| crystal | symmetry | system | expt. | theory | calculated E<sub>gap</sub> [eV] |
|---|---|---|---|---|---|
| ZnAg<sub>3</sub>Sc<sub>2</sub>Mg<sub>2</sub> | P-4m2 | - | - | HSE12s | 0.0 |
| Bi<sub>4</sub>Ir<sub>4</sub>TeSe<sub>3</sub> | R3 | - | - | mBEEF | 0.5 |
| 2H-MoTe<sub>2</sub> | - | - | band gap 0.88 eV (2H, 300 K, infrared measurement at ambient conditions) | BEEF-vdW | 0.9 |
| half-Heusler TiPtGe | F-43m | -0.75% uniaxial strain along [110] | - | r²SCAN | 1.0 |